CdHgS2 [R3m] / rev-vdW-DF2 / theoretical density: 6.491 g/cm3 / mean nearest-neighbour (NN) spacing: 2.543 Å / lattice constant a: 3.987 Å / c-axis lattice parameter: 21.03 Å / mean Cd-site bond distance (CN = 3): 2.581 Å
Sn₂STe [Pm, monoclinic] / PBEsol / theoretical density: 5.663 g/cm3 / mean nearest-neighbour (NN) spacing: 2.770 Å / lattice constant a: 4.442 Å / b-axis lattice constant: 4.235 Å / c-axis lattice parameter: 6.221 Å / angle β between the conventional lattice vectors a and c: 95.70 deg
Ni₂PdSn [Fm3̄m, cubic] / PBE / theoretical density: 10.00 g/cm3 / mean nearest-neighbour (NN) spacing: 2.643 Å / lattice constant a: 6.104 Å / mean Pd-site bond distance (CN = 8): 2.643 Å
InS [Pnma, orthorhombic] / r2SCAN / theoretical density: 5.208 g/cm3 / mean nearest-neighbour (NN) spacing: 2.574 Å / lattice constant a: 9.255 Å / b-axis lattice constant: 3.807 Å / c-axis lattice parameter: 5.317 Å / shortest distance between indium and a neighbouring atom: 2.574 Å [measured: a = 10.642, b = 3.94, c = 4.442 Å (diffraction, on the paper's own axes); InS (Pnnm): density 5.18 g/cm³]